{"compound": "MoIr3", "space_group": "P63/mmc", "method": "LDA", "density of states within about 0.2 eV of the Fermi energy [states/eV per atom]": 0.599}
{"compound": "PtCs₂Cl₄", "space_group": "P4/mmm", "method": "HSE06", "calculated largest gap near E_F [eV]": 3.675, "calculated gap between the highest occupied and lowest unoccupied levels [eV]": 3.675}
{"compound": "Zn₂AuY₃", "space_group": "P4/mmm", "method": "r²SCAN", "length of lattice vector a [angstrom]": 3.574, "lattice parameter c [angstrom]": 10.67}
{"compound": "CaFeNiAs2", "space_group": "I-4m2", "method": "PBEsol", "remark": "not the ground state", "wavenumber of the lowest-lying optical phonon at the Brillouin zone centre (negative if imaginary) [cm^-1]": 114.2}
{"compound": "Ga₄Co₅Cr", "space_group": "P4/mmm", "method": "r²SCAN", "remark": "doubtful: it includes the strain energy of another functional's geometry", "formation enthalpy [eV per atom]": -0.13}
{"compound": "AgAlO2", "space_group": "Pna21", "system": "As substituting for Al, 1 in 8", "method": "r²SCAN", "calculated largest gap near E_F [eV]": 1.344, "calculated gap between the highest occupied and lowest unoccupied levels [eV]": 1.344, "observed": "undoped AgAlO2 (Pna21): band gap 2.95 eV (powder)"}
{"compound": "Al₂O₃", "space_group": "P2₁/c", "method": "HSE12s", "calculated band gap E_g [eV]": 6.64, "observed": "Al2O3 (α, R-3c): band gap 8.8 eV (300 K)"}
{"compound": "SnSr₂", "system": "slab model of the (001) surface, ≈10 Å thick, Sr → Ca substitution at the outermost Sr sites", "method": "HSE06", "calculated band gap E_g [eV]": 0.60}
{"compound": "TiNa₂TeO₆", "space_group": "R3", "method": "PBEsol", "formation enthalpy [eV per atom]": -1.97}
{"compound": "Ni4GeSi", "space_group": "Pmn21", "system": "(100) surface, 5.6 Å film", "method": "MACE-MPA-0 (machine-learned potential)", "surface energy [J/m2]": 1.87}
{"compound": "MoNb₅", "space_group": "Cmmm", "method": "SG4", "volume per atom [Å³/atom]": 17.1}
{"compound": "HfV6Ga6", "space_group": "Immm", "system": "neutral Hf-on-V antisite (site 2 of 2), 26-atom cell, from the pure elements", "method": "PBEsol", "energy of formation [eV]": 0.83}
{"compound": "In₃AlBr₁₂", "space_group": "C2", "method": "PBEsol+D3", "remark": "doubtful: it includes the strain energy of another functional's geometry", "InBr₃–AlBr₃ mixing energy (C2/m endmembers as reference) [meV/atom]": 3.418}
{"compound": "Ti₄Zr₃As₄", "space_group": "Immm", "system": "neutral interstitial zirconium, supercell of 33 atoms", "method": "HSE06", "density of states within about 0.4 eV of the Fermi energy [states/eV per atom]": 0.409}
{"compound": "NbYSi", "space_group": "P4/nmm", "method": "r²SCAN", "density of states within about 0.4 eV of the Fermi energy [states/eV per atom]": 0.756}
{"compound": "CrHf₂N₃(001) slab", "space_group": "I4/mmm", "system": "film 19.7 angstroms in thickness", "method": "HSEsol", "calculated band gap E_g [eV]": 0.00}
{"compound": "W₄V₅Nb(110) slab", "space_group": "P4/mmm", "system": "film 4.3 angstroms in thickness", "method": "PBEsol", "surface energy [J/m2]": 3.08}
{"compound": "LaIrAl2", "space_group": "Cmcm", "system": "(001) surface, 3.7 Å film", "method": "r²SCAN", "density of states within about 0.2 eV of the Fermi energy [states/eV per atom]": 0.908}
{"compound": "SnCdGe₂O₆", "space_group": "C2/c", "method": "MACE-MPA-0 (machine-learned potential)", "bulk elastic modulus [GPa]": 57}
{"compound": "ScZrTe", "space_group": "P4/nmm", "method": "r²SCAN", "length of lattice vector a [angstrom]": 4.114, "lattice parameter c [angstrom]": 8.074}
{"compound": "LiRuO3", "space_group": "C2/m", "method": "HSE06", "remark": "doubtful: it includes the strain energy of another functional's geometry", "formation enthalpy [eV per atom]": -1.15}
{"compound": "Ti4CrGa3", "space_group": "I4/mmm", "method": "AM05", "remark": "doubtful: it includes the strain energy of another functional's geometry", "formation enthalpy [eV per atom]": -0.38}
{"compound": "SrPdAgGe2", "space_group": "I-4m2", "system": "In substituting for Pd, 1 in 5", "method": "PET-OMat-S (machine-learned potential)", "substitution energy E_sub [eV]": 0.60}
{"compound": "Ru2NiCu", "space_group": "P4/mmm", "system": "neutral Cu vacancy, 36-atom cell", "method": "r²SCAN+SOC", "density of states within about 0.4 eV of the Fermi energy [states/eV per atom]": 1.179}
{"compound": "HfTaSe2Te2", "space_group": "P-1", "system": "neutral Te-on-Se antisite (next to 2 Hf and 1 Ta), 24-atom cell", "method": "r²SCAN", "density of states within about 0.4 eV of the Fermi energy [states/eV per atom]": 0.442}
{"compound": "CsC₂O₂", "space_group": "C2/m", "system": "boron on the carbon site, substituted fraction x = 1/16", "method": "r²SCAN", "cell spin magnetic moment [μB]": 1, "highest spin moment of any atom [μB]": 0.110}
{"compound": "IrYCa(110) slab", "space_group": "F-43m", "system": "film 11.9 angstroms in thickness", "method": "r²SCAN+D3(BJ)-ATM+SOC", "electron work function [eV]": 3.05}
{"compound": "Zn₃BeS₂Se₂", "space_group": "R3m", "method": "SevenNet-0 (machine-learned potential)", "C44 [GPa]": 25.63, "Poisson's ratio from the Hill-averaged bulk and shear moduli": 0.311, "longitudinal wave velocity of the polycrystalline aggregate [km/s]": 4.972, "speed of sound (shear waves, polycrystal) [km/s]": 2.605, "Θ_D (elastic) [K]": 317.4}
{"compound": "ZnAl₃Mn₄", "space_group": "I4/mmm", "method": "SOGGA", "remark": "doubtful: it includes the strain energy of another functional's geometry", "MnAl–MnZn mixing energy (P4/mmm endmembers as reference) [meV/atom]": -7.991}
{"compound": "HfYSb", "space_group": "P4/nmm", "method": "r²SCAN", "density of states within about 0.4 eV of the Fermi energy [states/eV per atom]": 0.697}
{"compound": "Zn₃Mg₂S₅", "space_group": "I-4m2", "system": "neutral sulfur vacancy (site 1 of 3), supercell of 50 atoms", "method": "HSE06", "calculated largest gap near E_F [eV]": 2.926, "calculated gap between the highest occupied and lowest unoccupied levels [eV]": 2.926}
{"compound": "Ni₄Rh", "space_group": "I4/m", "method": "PET-OMat-S (machine-learned potential)", "wavenumber of the lowest-lying optical phonon at the Brillouin zone centre (negative if imaginary) [cm^-1]": 176.9}